{"formula": "La2SnTe", "sg": "C2/c", "xc": "r2SCAN meta-GGA", "theoretical band gap [eV]": 0.0}
{"formula": "sodium bismuthate (NaBiO3)", "sg": "Pnma, orthorhombic", "xc": "HSE06 hybrid DFT", "theoretical band gap [eV]": 1.5, "experimental value": "NaBiO3 (R-3): band gap = 2.6 eV"}